HSE06 predicts that monoclinic Cs2Cd2SSe2 [No. 12] ((100)-plane biaxial strain: -1%) has a frequency of the lowest Γ-point optical mode (negative values denote imaginary frequencies) of 30.41 1/cm.
r2SCAN predicts that tetragonal Mg2Y3Sc [No. 123] has a lattice parameter along the a axis of 3.724 Å, a c-axis length of 12.23 Å, a density ρ of 3.526 g/cm^3 and a mean nearest-neighbour distance of 3.322 Å.
Experiment gives unstrained MgZn3Te4 (alloy, F-43m) a band gap of 2.4 eV (UV-vis-NIR transmittance). GW (G0W0@PBE) predicts that cubic MgZn3Te4 [No. 215] ((110)-plane biaxial strain: -1.5%) has a calculated minimum direct band gap of 2.231 eV.
LDA (VWN) predicts that tetragonal RuCuGa2 [No. 123] has a N(E) within ~0.2 eV of E_F of 0.493 states/eV per atom and a mean Fermi velocity ⟨v_F⟩ of 5.315 10⁵ m/s.
PBEsol predicts that cubic AgBC4N4 [No. 215] (remark: without LO-TO splitting) has a highest phonon wavenumber at q = 0 (without LO–TO splitting) of 2269 1/cm.
RPA@r²SCAN gives monoclinic Nb3W2Mo [No. 10] a formation energy per atom of -0.03 eV per atom.
r2SCAN gives tetragonal Ni2CuIn [No. 119] a density ρ of 9.486 g/cm^3, a mean nearest-neighbour distance of 2.625 Å, a lattice parameter along the a axis of 3.759 Å, a c-axis length of 7.329 Å and an avg. NN distance at the In site (12 neighbors) of 2.636 Å.
PBEsol gives hexagonal NaGeP [No. 186] a directionally averaged long-wavelength refractive index of 3.276.
r2SCAN predicts that EuGe2-type BaSi2 ((11-20)-plane biaxial strain: -0.75%) (remark: doubtful) has a direction-averaged ρλ of 26.31 10⁻¹⁶ Ω m².
r2SCAN gives tetragonal FeGa2Te4 [No. 111] (uniaxial strain ∥ [001]: -3.6%) (remark: not the ground state) a frequency of the lowest Γ-point optical mode (negative values denote imaginary frequencies) of 55.94 1/cm.
r2SCAN gives LuCo2Ge2 [I4/mmm] (-3% uniaxial strain along [001]) a volume of 14.9 A^3/atom.
PET-OMat-S (machine-learned potential) gives orthorhombic Ba2In6BiSb [No. 38] a frequency of the lowest Γ-point optical mode (negative values denote imaginary frequencies) of 24.89 1/cm.
r2SCAN predicts that HfNi2Ge [P63/mmc] has an electrical resistivity at 300 K of 28.7 μΩ·cm.
Experiment gives unstrained TiRh3 (Pm-3m) a volume of 13.96 Å³/atom (diffraction). r2SCAN predicts that L12 TiRh3 (uniaxial strain ∥ [001]: -3%) has a volume of 13.8 A^3/atom.
PBEsol gives tetragonal NbV2Al [No. 139] a bulk elastic modulus of 161 GPa.
r2SCAN gives orthorhombic Ti2RuSi2 [No. 71] ((001)-plane biaxial strain: +0.8%) a longest Ru bond length in the first coordination shell of 2.361 Å and a strain component in the direction normal to (001) of -0.456 %.
PBEsol predicts that trigonal RbLaS2 [No. 164] has a frequency of the lowest Γ-point optical mode (negative values denote imaginary frequencies) of 48.97 1/cm, a directionally averaged lattice thermal conductivity κ_L at room temperature of 2.732 W/(m K), a 300 K lattice thermal conductivity (LTC) transverse to the c axis of 3.276 W/(m K), a phonon thermal conductivity along the c-axis at room temperature of 1.644 W/(m K) and a κ_l,avg (300 K, no isotope scattering) of 2.744 W/(m K).
PBEsol predicts that tetragonal Ta4CoSi [No. 97] has a volume of 15.5 A^3/atom.
SevenNet-l3i5+D3(BJ) (machine-learned potential) gives cubic Ba2LuPO6 [No. 225] a frequency of the lowest Γ-point optical mode (negative values denote imaginary frequencies) of 121.9 1/cm.
LDA predicts that Ni5Cd [P4/mmm] has a calculated energy band gap of 0.00 eV.
r2SCAN predicts that Ca2MgSe3 [P-3m1] has an effective mass of electrons of 0.43 m_0.
r²SCAN+D4 gives rhombohedral In2Al3As3P2 [No. 160] ((0001)-plane biaxial strain: +1%) a frequency of the lowest Γ-point optical mode (negative values denote imaginary frequencies) of 43.42 1/cm, a mean electronic dielectric constant ε_∞ of 8.829 and a directionally averaged long-wavelength refractive index of 2.971.
HISS predicts that tetragonal HfAlSe [No. 129] has a bulk elastic modulus of 117 GPa.
PBEsol gives CaGeF6 [R-3] (on the lattice of SrGeF6) a frequency of the lowest Γ-point optical mode (negative values denote imaginary frequencies) of 33.03 1/cm, a mean electronic dielectric constant ε_∞ of 1.923, a directionally averaged long-wavelength refractive index of 1.387 and a linear birefringence (e-ray index minus o-ray index) of 0.009.